formula & symmetry & system & functional & remark & result & expt. \\
\hline
Rh3Si2 & P-3m1 & +1% biaxial strain in the (0001) plane & r2SCAN meta-GGA & - & strain normal to the (0001) plane -1.138 % & - \\
L12 trinickel aluminide & - & - & vdW-DF & - & theoretical band gap 0.00 eV & band gap = 0 eV (Cu3Au type, a metal, no gap) \\
chalcopyrite cadmium tin phosphide & I$\bar{4}$2d, #122 & - & DFT (PBEsol) & - & elastic constant C33 89.73 GPa; elastic constant C44 41.05 GPa; Poisson's ratio (Hill average) 0.299; longitudinal speed of sound in a polycrystal 4.661 km/s; transverse speed of sound in a polycrystal 2.495 km/s; elastic Debye temperature 283.4 K & Debye temperature = 264 K (chalcopyrite) \\
MgLu$_2$In & Fm$\bar{3}$m, #225 & - & MACE-MPA-0 (machine-learned potential) & - & shear modulus (Hill average) 25.73 GPa; Young's modulus (Hill average) 66.68 GPa; elastic constant C11 67.84 GPa; elastic constant C12 47.75 GPa; elastic constant C44 47.32 GPa; Poisson's ratio (Hill average) 0.296 & - \\
ZrSe2 & - & sheet & DFT-LDA & - & ionization energy 5.72 eV & - \\
CaF2-type nickel disilicide & - & +1.5% biaxial strain parallel to (111) & GFN1-xTB (tight binding) & - & energy relative to the unstrained cell 2.497 meV/atom; mean in-plane stress, positive in tension 1.622 GPa & - \\
NaCu7O4 & C2/m & - & r2SCAN meta-GGA & - & volume 13.5 Å³/atom & - \\
B$_3$N$_2$P & Imm2, #44 & - & PET-MAD-S 1.6 (machine-learned potential) & - & bulk modulus 255 GPa & - \\
Sc$_2$PCl$_2$Br & P2/m, #10 & - & PBE+D3(BJ) & - & mean electron mass 2.99 m_e & - \\
LaInOTe & R3m, #160 & - & DFT (PBEsol) & - & volume 25.5 Å³/atom & - \\
trigonal Mn2AsBr & P3m1, #156 & at the lattice parameters of Mn2PBr & TPSS & - & net moment 0.00 μB/atom & - \\
Ni$_2$AgSn & Fm$\bar{3}$m, #225 & +2.4% (111) biaxial strain, out-of-plane dimension fixed & DFT (PBEsol) & - & density of states at the Fermi level 0.588 states/eV per atom; mean Fermi velocity 6.029 10⁵ m/s; energy relative to the unstrained cell 17.28 meV/atom; mean in-plane stress, positive in tension 7.628 GPa & - \\
barium aluminum tantalate (Ba$_2$AlTaO$_6$) & P4/mmm, #123 & +2% biaxial strain parallel to (100) & vdW-DF-C09 & - & mean electron mass 0.41 m_e & - \\
Na$_2$PO$_8$Br & P3, #143 & cell parameters taken from Na$_2$PO$_8$Cl & WC & doubtful: it relaxed to a cell whose proportions differ from the given one's by over 8% & density of states within about 0.4 eV of the Fermi level 0.720 states/eV per atom & - \\
ZrAgTeSe & R3m, #160 & under an applied pressure of 8 GPa & DFT (PBEsol) & - & volume 20.8 Å³/atom & - \\
lanthanum scandate (LaScO$_3$) & P3m1, #156 & - & HSEsol & - & theoretical smallest direct gap 5.368 eV & LaScO3 (Pnma): band gap = 6.0 eV (onset of optical conductivity) \\
pre-perovskite PTO & - & - & DFT (PBE) & - & energy of formation -2.34 eV/atom & PbTiO3 (distorted CaTiO3 type, P4mm): formation enthalpy = -286.5 kcal/mol (298 K) \\
PbSi$_5$N$_8$ & R$\bar{3}$m, #166 & - & DFT (PBEsol) & doubtful & mean electronic relative permittivity 6.320 & - \\
TiV$_3$O$_8$ & P2/m, #10 & -0.5% biaxial strain parallel to (001) & r2SCAN meta-GGA & - & longest distance from O to its first shell of neighbours 2.005 Å; strain normal to the (001) plane 0.598 % & - \\
Ga$_2$CS & P3m1, #156 & +3.6% (10$\bar{1}$0) biaxial strain, out-of-plane dimension fixed & DFT (PBEsol) & doubtful & theoretical band gap 0.85 eV & - \\
GaAlPAs & P3m1 & +0.5% biaxial strain in the (0001) plane & GLLB-SC & doubtful & mean electron mass 0.17 m_e & - \\
GdCo$_8$P$_5$ & Pmmn, #59 & - & PBE+U & - & volume 12.1 Å³/atom & - \\
Co$_2$NiSn$_6$ & P$\bar{3}$m1, #164 & - & DFT-LDA & - & density of states within about 0.2 eV of the Fermi level 0.370 states/eV per atom & - \\
hcp magnesium metal & P6$_3$/mmc, #194 & - & rev-vdW-DF2 & - & volume 22.6 Å³/atom & volume = 23.24 Å³/atom (diffraction) \\
ordered Sn$_{0.5}$Ge$_{0.5}$Bi$_2$Se$_4$ & - & isolated sheet, biaxially strained in plane by +0.5% & r2SCAN meta-GGA & doubtful & ionization energy 5.86 eV & - \\
gallium(III) phosphide (GaP) & - & [110]–[001] shear strain: +4.5% & GW (G₀W₀@PBE) & - & theoretical band gap 1.86 eV & unstrained GaP (F-43m): band gap = 2.26 eV (approximate) \\
NaLuTi2O6 & Amm2 & at 7.5 GPa & WC & - & hole mass (harmonic mean over directions) 1.335 m_e & - \\
MnFe$_2$PdNi$_8$ & P4mm, #99 & - & DFT (PBE) & - & net moment 1.20 μB/atom & - \\
Mn$_2$GaSi & Pmn2$_1$, #31 & opposite spins on successive (100) layers & DFT (PBEsol) & - & net moment 0.00 μB/atom & - \\
aluminum antimonide (AlSb) & - & +4.5% (111) biaxial strain, out-of-plane dimension fixed & r2SCAN meta-GGA & - & theoretical band gap 0.93 eV & unstrained AlSb (zincblende, F-43m): band gap = 1.63 eV \\
VMoSe$_3$Te & P3m1, #156 & cell parameters taken from WMoSe$_3$Te & DFT-LDA & - & density of states within about 0.2 eV of the Fermi level 0.455 states/eV per atom; spin polarisation near the Fermi level -22.30 %; largest spin moment on one atom 0.604 μB & - \\
InAgK2Cl6 & #225 & - & DFT (PBE) & - & shear modulus (Hill average) 6.55 GPa; Young's modulus (Hill average) 18.18 GPa; elastic constant C11 42.47 GPa; elastic constant C12 19.01 GPa; elastic constant C44 4.35 GPa & - \\